Computed values

[mBEEF] La2Ni3PtGe4 in P-4m2: density of states within about 0.4 eV of the Fermi level = 0.593 states/eV per atom
[r²SCAN+rVV10] CaNiGa6 in P4/mmm, cadmium at the gallium position (CdGa) (5-fold site), site fraction 1/24 (remark: doubtful: the average over energy may be far from the value at the Fermi level itself, and can even change the other way): density of states within about 0.4 eV of the Fermi level = 0.265 states/eV per atom
[HSE06 hybrid DFT] Hf2Pt12AlGa in I4/mmm: density of states within about 0.4 eV of the Fermi level = 0.395 states/eV per atom, highest zone-centre vibration of the computed cell = 220.6 cm⁻¹, energy of mixing from HfPt6Ga and HfPt6Al in the P4/mmm structure = 0.610 meV/atom
[HSEsol] K2MgCoH6 in P-3: density of states within about 0.4 eV of the Fermi level = 0.238 states/eV per atom
[DFT (PBEsol)] Hf3Co4Ge2Si2 in C2/m, V substituting for Hf (6-fold site), 1 in 9: density of states within about 0.4 eV of the Fermi level = 0.669 states/eV per atom
[HSE06 hybrid DFT] PbOsO3 in I41/amd, neutral lead vacancy defect (VPb), supercell size: 40 atoms: density of states within about 0.4 eV of the Fermi level = 0.435 states/eV per atom
[SOGGA] Nb3V4Sn2 in P-3m1, neutral tin-on-niobium antisite (Sn_Nb) (next to 6 Sn and 8 V), supercell size: 36 atoms: density of states within about 0.4 eV of the Fermi level = 1.003 states/eV per atom
[r2SCAN meta-GGA] Y4SnPTe2 in P2/m, neutral yttrium-on-tin antisite (YSn), supercell size: 32 atoms: density of states within about 0.4 eV of the Fermi level = 0.406 states/eV per atom
[rVV10] Ti3CrTe8 in R-3m: density of states within about 0.4 eV of the Fermi level = 0.487 states/eV per atom, spin polarisation near the Fermi level = 14.14 %, largest spin moment on one atom = 2.784 μB
[DFT-LDA] TiMo3S2Se6 in Cm, arsenic at the sulfur position (AsS) (next to 3 Mo), site fraction 1/4: density of states within about 0.4 eV of the Fermi level = 0.471 states/eV per atom
[MS-B86bl] Sc2Co3Si in P63/mmc: density of states within about 0.4 eV of the Fermi level = 0.904 states/eV per atom
[r2SCAN meta-GGA] Au3SnBi3 in R-3: density of states within about 0.4 eV of the Fermi level = 0.474 states/eV per atom, elastic constant C11 = 58.37 GPa, elastic constant C12 = 54.15 GPa, elastic constant C13 = 39.03 GPa, elastic constant C33 = 68.30 GPa, elastic constant C44 = 3.63 GPa
[r2SCAN meta-GGA] CuCr2O4 in Fd-3m: density of states within about 0.4 eV of the Fermi level = 0.477 states/eV per atom, spin polarisation near the Fermi level = 99.76 %, largest spin moment on one atom = 2.467 μB; vs experiment: CuCr2O4 (Fddd): ordered moment 2.61 μB (for Cr, 2 K, neutron powder diffraction)
[r2SCAN meta-GGA] ScNi9Ge2 in P4/mmm, tin at the germanium position (SnGe), site fraction 1/8: density of states within about 0.4 eV of the Fermi level = 0.762 states/eV per atom
[HSE06 hybrid DFT] Ta3GeN in Cmcm, neutral Ta vacancy (17-fold site), 30-atom cell: density of states within about 0.4 eV of the Fermi level = 0.358 states/eV per atom
[r2SCAN meta-GGA] Ru5Rh2Al7 in P2/m, Cu substituting for Ru (site 2 of 3), 1 in 10: density of states within about 0.4 eV of the Fermi level = 0.476 states/eV per atom
[HSE06 hybrid DFT] Ti2Pt9Pd in P4/mmm, Cu substituting for Pt (site 3 of 4), 1 in 18: density of states within about 0.4 eV of the Fermi level = 0.501 states/eV per atom
[v2-sregTM] Ta2WMo2Si3 in C2/c: density of states within about 0.4 eV of the Fermi level = 0.491 states/eV per atom
[DFT (PBEsol)] La4PdAg3 in Pmm2, neutral silver vacancy defect (VAg) (site 3 of 3), supercell size: 32 atoms: density of states within about 0.4 eV of the Fermi level = 1.056 states/eV per atom
[WC] Ba2TiNbO6 in Fm-3m, neutral hydrogen interstitial (H_i), supercell size: 30 atoms: density of states within about 0.4 eV of the Fermi level = 0.248 states/eV per atom
[HSE06 hybrid DFT] LaPd4In2 in I4/mmm: density of states within about 0.4 eV of the Fermi level = 0.339 states/eV per atom
[GAM] Co3TeO6 in R3, strontium at the cobalt position (SrCo) (site 3 of 3), site fraction 1/12 (remark: not the ground state): density of states within about 0.4 eV of the Fermi level = 0.731 states/eV per atom, spin polarisation near the Fermi level = -98.34 %, net spin moment of the cell = 33.02 μB, largest spin moment on one atom = 2.626 μB
[r2SCAN meta-GGA] AuZnGe in F-43m, aluminum at the zinc position (AlZn), site fraction 1/8: density of states within about 0.4 eV of the Fermi level = 0.263 states/eV per atom
[HISS] Hf6RuAl2 in P-62m: density of states within about 0.4 eV of the Fermi level = 0.687 states/eV per atom